Computed values

1. O₂Ti (P6₂22, hexagonal): SevenNet-l3i5 (machine-learned potential) volume per atom 20.2 A^3/atom [experiment: O2Ti (P42/mnm): volume = 10.40 Å³/atom (diffraction)]
2. PbHgTe2 (R-3m): PET-OMAD-S (machine-learned potential) volume per atom 30.0 A^3/atom
3. SnMoS2Se2 (P-6m2), +2% biaxial strain in the (0001) plane: rev-vdW-DF2 volume per atom 22.0 A^3/atom
4. AgAuK₄P₂ (C2/m, monoclinic), C2/m ordering, 100% unlike pairs: r²SCANh theoretical bandgap 1.75 eV
5. B2 CoFe, under uniaxial strain of +2.4% in the [001] direction, other dimensions fixed: DFT-PBE (remark: doubtful) density of states N(E) averaged over approximately EF ± 0.2 eV 0.667 states/eV per atom, elastic strain energy 5.198 meV per atom
6. Al2NP (P-4m2), on the lattice of Ga2NP: DFT (r2SCAN) compression modulus 111 GPa
7. SnSTe (P-6m2): r²SCAN+SOC theoretical bandgap 0.00 eV
8. BaHfO₆Sc₂ (P4/mmm, tetragonal): DFT-PBEsol electron effective mass m* 0.57 mₑ
9. Ga₂InO₆Sc (P-3m1, trigonal): DFT (r2SCAN) theoretical bandgap 2.82 eV
10. AlGa₃P₄ (P-43m, cubic), biaxially strained by +1.5% in the (001) plane: DFT-PBEsol theoretical bandgap 1.26 eV
11. Cd₂CrNiPt₂ (R3m, rhombohedral): PET-OMat-S (machine-learned potential) (remark: not the ground state; without LO-TO splitting) highest optical phonon frequency at Γ 169 cm^-1
12. ZrSnSe3Te, sheet, on the lattice of ZrTiSe3Te: DFT-PBE density of states N(E) averaged over approximately EF ± 0.2 eV 0.202 states/eV per atom
13. CCrNV (Pm, monoclinic), fixed CrHfCN cell: DFT-PBEsol (remark: doubtful) density of states N(E) averaged over approximately EF ± 0.4 eV 0.734 states/eV per atom, spin polarization near EF 22.13 %, max. atomic spin moment ms 1.880 μ_B
14. cubic O₃SrTi: DFT-PBEsol electron effective mass m* 0.54 mₑ [experiment: electron mass = 1.8 mₑ (roughly, a density-of-states mass, at light doping, below 9 K, from the electronic specific heat, on Nb-doped single crystals)]
15. As₄OSe (Pc, monoclinic), external pressure of 1 GPa: PBEsol+D3(BJ) density of states N(E) averaged over approximately EF ± 0.4 eV 0.329 states/eV per atom
16. GeRh₆Si (P4/mmm, tetragonal): PET-OMat-S (machine-learned potential) Hill-averaged shear modulus GH 81.88 GPa, E_VRH 218.8 GPa, C11 290.7 GPa, C12 178.1 GPa, C13 194.7 GPa, C33 287.3 GPa